Q: What does PBEsol give for Ti6HfSiC4 (space group P-6m2)?
A: The enthalpy of formation is -0.80 eV atom⁻¹.

Q: What does HSE06+BSE give for β-BaHfP₂O₈?
A: The binding energy E_bind of the lowest momentum-direct exciton is 1.253 eV, the energy of the lowest optically active exciton is 5.491 eV and the index of refraction at 589 nm (excitons included) is 1.740.

Q: What does r²SCAN+rVV10 give for 1T-TaSe2 (space group P-3m1) (+2% uniaxial strain along [1-100])?
A: The V/N is 22.3 Å^3/atom.
Experimentally, unstrained TaSe2 (P63/mmc) has a volume of 21.58 Å³/atom (diffraction).

Q: What does rSCAN give for Ca₂AsCl (space group P4/mmm)?
A: The calculated band gap Eg is 0.32 eV.

Q: What does r²SCAN+D3(BJ) give for ordered TiS₁.₂₅Te₀.₇₅ (space group P3m1)?
A: The V/N is 22.3 Å^3/atom.

Task: estimate the r²SCANh result for B₂AsP (space group Pmc2₁).
Answer: calculated band gap Eg 1.51 eV

Task: estimate the HISS result for IrNiGeSi (space group Pmc2₁).
Answer: average DOS within approximately ±0.2 eV of the Fermi level 0.212 states/eV per atom

Q: What does r²SCAN give for SrZnF₅ (space group C2/c) (remark: without LO-TO splitting)?
A: The top zone-centre optical mode is 576 cm-1.